First-principles data

cubic Fe3NiN (space group Pm-3m), under an applied pressure of 1.5 GPa; GGA-PBEsol; mean atomic volume 10.2 A^3/atom
monoclinic VPd3Ni2SiGe2 (space group Pm); GGA-PBEsol; net magnetization 0.15 Bohr magnetons per atom
rhombohedral SiGe (space group R3m); Tersoff (force field); mean atomic volume 21.3 A^3/atom
rhombohedral In5Cl9 (space group R-3c), under biaxial strain of +1.2% in the (0001) plane; GGA-PBEsol; mean atomic volume 27.4 A^3/atom; vs lab value: unstrained In5Cl9 (R-3c): volume = 28.01 Å³/atom (diffraction)